Computed values

[DFT (LDA)] h-boron nitride [P63/mmc, No. 194], +2% uniaxial strain parallel to [11-20]: theoretical direct gap E_g,dir = 3.347 eV [experiment: BN (hexagonal (layered), P63/mmc): smallest direct gap 6.42 eV (film, 300 K, photocurrent excitation spectroscopy)]
[PBE+D3(BJ)] gallium aluminum antimonide (Ga3AlSb4) [P3m1, No. 156], sheared by +1.5% between the [1-100] and [11-20] axes (remark: doubtful: the gap is so narrow that the bands may be crossed or inverted): theoretical direct gap E_g,dir = 0.070 eV
[DFT-PBEsol] Zn4S3Te [Cm, No. 8], -3% biaxial strain parallel to (001), zero out-of-plane strain: theoretical direct gap E_g,dir = 0.871 eV
[DFT-HSE06] CaVAsO6 [Cm, No. 8]: theoretical direct gap E_g,dir = 3.925 eV
[HSE06@PBE] BaPtF6 [R-3]: theoretical direct gap E_g,dir = 4.801 eV
[PBE0@PBE] tetragonal zirconium dioxide, (001)-plane biaxial strain: -0.8%: theoretical direct gap E_g,dir = 6.961 eV [experiment: ZrO2 (tetragonal, P42/nmc): smallest direct gap 5.87 eV (film, nanostructure, 5 nm layers in Al2O3 nanolaminate, Al2O3 absorption subtracted, optical transmission and reflection)]
[GW (G₀W₀@PBE)] hexagonal lithium antimonide: theoretical direct gap E_g,dir = 2.646 eV [experiment: Li3Sb (Fm-3m): smallest direct gap 3.1 eV (film, optical)]
[DFT-PBEsol] barium aluminum zirconium oxide (BaAl2ZrO6) [R32, No. 155]: theoretical direct gap E_g,dir = 3.095 eV
[DFT (LDA)] Cd2ZnSSe2 [Cm]: theoretical direct gap E_g,dir = 0.528 eV
[GFN1-xTB (tight binding)] 2H-tungsten disulfide, +3% biaxial strain parallel to (0001), zero out-of-plane strain: theoretical direct gap E_g,dir = 1.700 eV [experiment: unstrained WS2 (P63/mmc): smallest direct gap 1.98 eV (300 K, A exciton transition energy, exciton binding not added)]
[PBEsol+D3] 2H-copper indium oxide: theoretical direct gap E_g,dir = 0.761 eV
[DFT-r2SCAN] strontium aluminum niobate [P4/mmm, No. 123]: theoretical direct gap E_g,dir = 1.410 eV
[HSE06@PBE] mercury zinc sulfide (HgZnS2) [R3m, No. 160]: theoretical direct gap E_g,dir = 1.276 eV
[HSE06@PBE] potassium calcium zinc fluoride (K2CaZnF6) [P4/mmm, No. 123]: theoretical direct gap E_g,dir = 8.009 eV
[DFT-r2SCAN] indium aluminum antimonide (InAlSb2) [R3m, No. 160], -2% uniaxial strain parallel to [0001]: theoretical direct gap E_g,dir = 0.778 eV
[GLLB-SC] Zn2SeTe [R3m], +2% uniaxial strain along [0001]: theoretical direct gap E_g,dir = 1.010 eV [experiment: unstrained ZnSe0.5Te0.5 (alloy, F-43m): band gap 2.3 eV]